First-principles data

PdBa<sub>2</sub>TeO<sub>6</sub> (space group Fm-3m) by HSE06 hybrid DFT => calculated energy band gap 1.25 eV
Li<sub>4</sub>BO<sub>2</sub>I<sub>3</sub> (space group P1) by DFT (PBE) => E<sub>f</sub> -1.64 eV/atom
dicalcium germanide (space group Fm-3m), temperature: 900, doping: 20 by a constant relaxation time in r2SCAN with spin-orbit coupling => n-type Seebeck coefficient S (CRTA, n = 10²⁰ cm⁻³, T = 900 K) -255 μV K⁻¹, thermopower at 900 K for hole doping of 10²⁰ cm⁻³ within the constant scattering time approximation 509 μV K⁻¹
RbCr₂OS₂ (space group Pmma) by r2SCAN meta-GGA => mass density 3.97 g/cm^3, energy above the convex hull of competing phases 15 meV/atom, cohesive energy of the solid 4.22 eV/atom, density of states at the Fermi energy 0.28 per eV per atom
CaGd2N2 (space group P4/nmm) by r2SCAN meta-GGA => rigidity modulus 58 GPa, elastic modulus 139 GPa
hafnium germanate (space group I4<sub>1</sub>/a) by PBEsol, quasi-harmonic to first order => mean linear thermal expansivity at room temperature calculated with the PBEsol functional 4.9 ppm/K, linear thermal expansivity α averaged from 300 K to 1000 K using the PBEsol functional 6.3 ppm/K, GGA-PBEsol mean Grüneisen coefficient at room temperature 1.13, PBEsol thermal pressure coefficient at room temperature 3.29 MPa/K, PBEsol linear CTE along a at room temperature 3.8 ppm/K, PBEsol thermal expansion coefficient of lattice parameter b at room temperature 3.8 ppm/K
K4Ta6O17 (space group Amm2) by r2SCAN meta-GGA => volume per atom 13.1 Å³ per atom
Cr<sub>3</sub>O<sub>8</sub> (space group P-3) by r2SCAN+U (remark: the magnetic order is undecided) => maximum on-site magnetic moment 1.68 Bohr magnetons, magnetisation μ<sub>0M</sub> 0.15 T, min(E<sub>non</sub>-FM) − E<sub>FM</sub> 0.0 meV per magnetic atom
silver metavanadate (space group Cmmm) by DFT (PBE) => volume per atom 57.9 Å³ per atom [measured: AgVO3 (C2/c): volume 14.08 Å³/atom (diffraction)]
Hf<sub>2</sub>ThO<sub>6</sub> (space group P321) by r2SCAN+rVV10 => net spin moment 0.00 μ_B/atom
GaBeSc<sub>2</sub> (space group Fm-3m) by r2SCAN meta-GGA => volume per atom 17.3 Å³ per atom
vanadium diboride (space group P6<sub>3</sub>/mmc) by DFT (PBE) => volume per atom 8.3 Å³ per atom [measured: VB2 (P6/mmm): volume 7.82 Å³/atom (diffraction)]
NaNi3O6 (space group Cm) by r2SCAN+rVV10 => volume per atom 11.3 Å³ per atom
VTcF6 (space group R-3) by r2SCAN+U => calculated energy band gap 0.77 eV
ordered W<sub>0.5</sub>Mo<sub>0.5</sub>Se<sub>2</sub> (space group Pmma) by r2SCAN+rVV10 => mass density 7.98 g/cm^3, cohesive energy of the solid 4.89 eV/atom
CdAg<sub>2</sub>GeSeS<sub>3</sub> (space group Pmn2<sub>1</sub>) by HSE06 hybrid DFT => calculated minimum direct band gap 1.49 eV
CuKSe (space group P6<sub>3</sub>/mmc) by HSE06 hybrid DFT => calculated minimum direct band gap 1.41 eV
aluminum phosphate (space group R-3) by r2SCAN+rVV10 => calculated energy band gap 5.95 eV [measured: AlPO4 (phase not stated): optical gap 8.1 eV]
La(OH)<sub>3</sub>·H<sub>2</sub>O (space group P1) by r2SCAN+D4 => volume per atom 9.5 Å³ per atom
cesium auride (space group Pm-3m) by r2SCAN+rVV10 => bulk modulus B<sub>0</sub> 17 GPa
FeO(OH) (space group Pca21) by r2SCAN+rVV10 => bulk modulus B<sub>0</sub> 166 GPa [measured: FeO(OH) (goethite, Pnma): bulk modulus 120 GPa (298 K, second-order Birch-Murnaghan fit, K' fixed at 4, diamond anvil cell XRD)]
MnSrCl<sub>4</sub> (space group I4<sub>1</sub>/a) by r2SCAN+U+rVV10 fit to orders => spin-wave bandwidth (total-energy mapping method) 1 meV, Curie-Weiss temperature from energy mapping -10 K, magnon velocity v<sub>m</sub> by energy-mapping analysis 0.5 km/s
Co3O2(BO3) (space group Pbam) by r2SCAN+U => current spin polarization P (maximized over direction) 0.0 %, maximal altermagnetic spin-splitting energy 0.00 eV, mean altermagnetic spin-splitting energy ⟨ΔE⟩ 0.000 eV, energy gain of the most stable altermagnetic configuration over the lowest non-altermagnetic one -12.3 meV per magnetic atom
Ti<sub>5</sub>Na<sub>2</sub>O<sub>8</sub>N<sub>2</sub> (space group Cm) by r2SCAN+rVV10 => rigidity modulus 32 GPa, elastic modulus 84 GPa
HfScN<sub>2</sub> (space group R-3m) by r2SCAN meta-GGA => bulk modulus of elasticity 244 GPa, rigidity modulus 186 GPa, elastic modulus 444 GPa
barium platinate (space group P6<sub>3</sub>/mmc) by HSE06 hybrid DFT => E<sub>f</sub> -1.53 eV/atom
LiBiSe2 (space group P-3m1) by HSE06 hybrid DFT => calculated minimum direct band gap 1.65 eV
TiCa<sub>2</sub>GeO<sub>6</sub> (space group I4/m) by HSE06 hybrid DFT => calculated energy band gap 4.67 eV
NiPbF<sub>6</sub> (space group R-3) by HSE06 hybrid DFT => calculated minimum direct band gap 2.93 eV
KNaNi2F6 (space group Pmc21) by r2SCAN meta-GGA => net spin moment 0.00 μ_B/atom
AgMnF₃ (space group R3̄c), start: HSE06 by DFT (HSE06) => E<sub>g</sub> (HSE06 starting point for G₀W₀) 2.76 eV
iron monoboride (space group I4<sub>1</sub>/amd) by r2SCAN meta-GGA => maximum on-site magnetic moment 2.19 Bohr magnetons, magnetisation μ<sub>0M</sub> 1.52 T, absolute value of the spin polarization at E<sub>F</sub> 39 %, min(E<sub>non</sub>-FM) − E<sub>FM</sub> 29 meV per magnetic atom [measured: FeB (Pnma): ordered moment 1.1 μB (for Fe, 4 K, magnetisation), saturation moment per atom 0.56 μB (extrapolated to 0 K)]